At the r2SCAN meta-GGA level, BaSrHfZrO$_6$ [Pmmm, #47] shows a volume of 14.4 Å³ per atom.
At the DFT-LDA level, layered alpha-LiAlO$_2$ (+1% biaxial strain in the (11-20) plane) shows a lattice constant c of 14.11 Å, a density of 3.457 g/cm³, a mean distance to the nearest neighbour of 1.947 Å, a shortest distance from Li to its first shell of neighbours of 2.087 Å, a longest distance from Li to its first shell of neighbours of 2.099 Å and a strain normal to the (11-20) plane of -0.282 %. Experimentally, unstrained LiAlO2 (α, R-3m) has a = 2.8, c = 14.216 Å and a density of 3.41 g/cm³.
According to DFT (PBE), Cs2AuInCl6 [P4/mmm] (remark: doubtful) has a density of states within about 0.2 eV of the Fermi level of 0.088 states/eV per atom.
According to DFT-LDA, In$_4$N$_2$PSb [Cm, #8] (-1% biaxial strain in the (001) plane) has a density of states within about 0.2 eV of the Fermi level of 0.177 states/eV per atom, an energy relative to the unstrained cell of 1.010 meV/atom and a mean in-plane stress, positive in tension of -0.812 GPa.
According to AM05, CrN [P$\bar{6}$m2, #187] (+2.4% biaxial strain in the (11-20) plane, other dimensions held) has a density of states within about 0.2 eV of the Fermi level of 0.685 states/eV per atom, a mean Fermi velocity of 3.343 10⁵ m/s, an energy relative to the unstrained cell of 27.94 meV/atom and a mean in-plane stress, positive in tension of 22.89 GPa.
According to DFT (PBEsol), Ag$_2$S [Cmcm, #63] (remark: without LO-TO splitting) has a highest zone-center phonon frequency of 294 cm⁻¹.
At the MACE-MPA-0 (machine-learned potential) level, CdGaS2Cl [P2/m] (remark: doubtful: the cell is unstable against strain in DFT) shows a shear modulus (Hill average) of 16.91 GPa, a Young's modulus (Hill average) of 44.86 GPa, a Poisson's ratio (Hill average) of 0.326, a longitudinal speed of sound in a polycrystal of 4.128 km/s, a transverse speed of sound in a polycrystal of 2.097 km/s and an elastic Debye temperature of 241.5 K.
According to DFT-LDA, Mo [Fm$\bar{3}$m, #225] has a density of states within about 0.2 eV of the Fermi level of 1.218 states/eV per atom and a mean Fermi velocity of 5.698 10⁵ m/s.
According to BLYP, BaSrRu$_2$O$_6$ [P4/mmm, #123] has a net magnetic moment of 0.39 μB per atom.
At the PBE+D3(BJ) level, In$_3$GaTe$_2$Se$_2$ [P3m1, #156] (+1% biaxial strain in the (0001) plane) shows a strain normal to the (0001) plane of -0.905 %.
At the r2SCAN meta-GGA level, In$_2$AlBN$_4$ [Cm, #8] shows a calculated band gap of 0.96 eV.
According to DFT (PBEsol), LiAg$_2$Cd [Fm$\bar{3}$m, #225] has a bulk modulus of 74 GPa.
According to DFT (PBEsol), Ge2STe [Pm] has a lattice constant a of 4.176 Å, a lattice constant b of 3.962 Å, a lattice constant c of 5.822 Å, a density of 5.268 g/cm³, a mean distance to the nearest neighbour of 2.566 Å and a β of the conventional cell of 93.70 °.
At the AM05 level, TiCoAl$_4$ [R$\bar{3}$m, #166] shows a density of states within about 0.2 eV of the Fermi level of 0.789 states/eV per atom.
According to r2SCAN meta-GGA, WP2 [C2/m] has a volume of 14.7 Å³ per atom. Experiment gives it a volume of 14.60 Å³/atom (diffraction).
At the DFT (PBE) level, α-Zn3P2 [P42/nmc] (+0.8% biaxial strain in the (001) plane) shows a strain normal to the (001) plane of -0.856 %.